DFT results

According to r2SCAN meta-GGA, orthorhombic BaSr5Si2O10 (No. 42) (-1.2% biaxial strain in the (001) plane) (remark: without LO-TO splitting) has a highest-frequency Γ mode without LO–TO splitting of 945 cm-1.
According to r2SCAN meta-GGA, rhombohedral ordered AlP0.6Sb0.4 (No. 160) (remark: without LO-TO splitting) has a highest-frequency Γ mode without LO–TO splitting of 451 cm-1.
At the HSE06 hybrid DFT level, tetragonal Cs5AuO2S (No. 123) (remark: without LO-TO splitting) shows a highest-frequency Γ mode without LO–TO splitting of 585 cm-1.
At the PET-OMat-S (machine-learned potential) level, NiRh5 (P-6m2) (remark: without LO-TO splitting) shows a highest-frequency Γ mode without LO–TO splitting of 252 cm-1.
According to HSE06 hybrid DFT, tetragonal TiPt8 (No. 139) (remark: without LO-TO splitting) has a highest-frequency Γ mode without LO–TO splitting of 212 cm-1.
Experimentally, unstrained La2O3 (P-3m1) has a highest zone-centre phonon of 408 cm⁻¹ (single crystal, Raman spectroscopy). According to DFT (PBEsol), hexagonal lanthana (+1.5% uniaxial strain along [11-20]) (remark: without LO-TO splitting) has a highest-frequency Γ mode without LO–TO splitting of 438 cm-1.
In experiments on unstrained SiO2 (rutile (stishovite), P42/mnm), the highest zone-centre phonon is 967 cm⁻¹ (Raman scattering). At the DFT (PBEsol) level, monoclinic SiO2 (silica) (No. 14) (-0.75% biaxial strain in the (100) plane) (remark: without LO-TO splitting) shows a highest-frequency Γ mode without LO–TO splitting of 1177 cm-1.
At the rVV10 level, trigonal ordered SnS1.25Te0.75 (No. 156) (remark: without LO-TO splitting) shows a highest-frequency Γ mode without LO–TO splitting of 294 cm-1.
At the PET-OMat-S (machine-learned potential) level, IrPtSn4 (P4/mmm) (-0.8% biaxial strain in the (001) plane) (remark: without LO-TO splitting) shows a highest-frequency Γ mode without LO–TO splitting of 166 cm-1.
In experiments on AgGaSe2 (I-42d), the highest zone-centre phonon is 252 cm⁻¹ (by infrared spectroscopy). At the DFT (PBEsol) level, tetragonal AgGaSe2 (AGSe) (No. 84) (remark: without LO-TO splitting) shows a highest-frequency Γ mode without LO–TO splitting of 279 cm-1.
According to DFT (PBEsol), triclinic ordered MgAs0.5P3.5 (No. 1) (+2% biaxial strain in the (001) plane, other dimensions held) (remark: without LO-TO splitting) has a highest-frequency Γ mode without LO–TO splitting of 460 cm-1.
According to r2SCAN meta-GGA, hexagonal YSeF (yttrium fluoroselenide) (No. 186) (remark: without LO-TO splitting) has a highest-frequency Γ mode without LO–TO splitting of 307 cm-1.
According to MACE-MPA-0 (machine-learned potential), Cu2CdSiTe3Se (Cm) (remark: without LO-TO splitting) has a highest-frequency Γ mode without LO–TO splitting of 335 cm-1.
At the DFT (PBEsol) level, trigonal BaHfSb2O8 (No. 164) (remark: without LO-TO splitting) shows a highest-frequency Γ mode without LO–TO splitting of 926 cm-1.
At the r2SCAN meta-GGA level, LaCoGa5 (P4/mmm) (remark: without LO-TO splitting) shows a highest-frequency Γ mode without LO–TO splitting of 232 cm-1.
At the DFT (PBEsol) level, orthorhombic Re2CoSn3 (No. 65) (remark: without LO-TO splitting) shows a highest-frequency Γ mode without LO–TO splitting of 226 cm-1.